Computed values

Task: estimate the hybrid DFT (HSE06) result for Zr2TiPd2Ni2As4 (Pm) (-3% biaxial strain in the (001) plane).
Answer: computed energy band gap 0.00 eV

Task: estimate the HSE12s result for Ti2PtNiSi2 (R3m).
Answer: computed energy band gap 1.08 eV

Q: What does GW (G0W0 from PBEsol) give for Li2RhGa (F-43m, no. 216) ((001) in-plane biaxial strain of -1.2%)?
A: The computed energy band gap is 0.00 eV.

Measurements on WO3 (phase not stated) find a band gap of 2.7 eV (indirect, approximate).
Task: estimate the HSE06@PBE result for WO3 (P-421m).
Answer: computed energy band gap 2.69 eV

Task: estimate the sX-LDA result for Na2SiN2 (C2/m, no. 12) (at the lattice parameters of Na2CN2).
Answer: computed energy band gap 2.09 eV

Q: What does HSE06+D3(BJ) give for ScIn3Se4Te2 (Cm, no. 8) (at the lattice parameters of ScSb3Se4Te2)?
A: The computed energy band gap is 0.62 eV.

Task: estimate the PBEsol+DMFT result for Cu3Au-type VPt3 (pressurized to 1.5 GPa).
Answer: computed energy band gap 0.00 eV

Task: estimate the hybrid DFT (HSE06) result for SrPbMo2O8 (I-4, no. 82) (ε_[001] = +1.6%, uniaxial).
Answer: computed energy band gap 4.42 eV

Task: estimate the optB88-vdW result for C7H8N4Te (P21) (at 3 GPa).
Answer: computed energy band gap 1.12 eV

Task: estimate the r2SCAN0 result for carbon ditelluride (CTe2) (Ibam, no. 72) (C2/c symmetry prior to optimization).
Answer: computed energy band gap 1.49 eV

Q: What does HISS give for Fe2Al3Si (Fd-3m)?
A: The computed energy band gap is 0.00 eV.

Q: What does hybrid DFT (HSE06) give for Sn2PtTe6 (P-3m1, no. 164) ((10-10) in-plane biaxial strain of -3.6%)?
A: The computed energy band gap is 0.00 eV.

Q: What does DFT (r2SCAN) give for Au2HgGeS3Se (Cm)?
A: The computed energy band gap is 0.61 eV.

Task: estimate the DFT (r2SCAN) result for Pt2PdMn3 (P3m1, no. 156) (spin-restricted).
Answer: computed energy band gap 0.00 eV

In the lab, unstrained SnSe (Pnma) shows a band gap of 0.85 eV (300 K, infrared absorption edge).
Task: estimate the hybrid DFT (HSE06) result for SnSe (Pm-3m) (on the lattice of PbSe).
Answer: computed energy band gap 0.00 eV

Q: What does hybrid DFT (HSE06) give for Sc2W (I4/mmm)?
A: The computed energy band gap is 0.00 eV.